HgCu2O4 in I41/a, No. 88 was studied in r2SCAN, where its volume equals 11.1 Å³ per atom. Fe3O5B ludwigite in Pbam, No. 55 was studied in r2SCAN+U, where its volume equals 10.0 Å³ per atom. Experimentally, it has a volume of 9.94 Å³/atom (diffraction).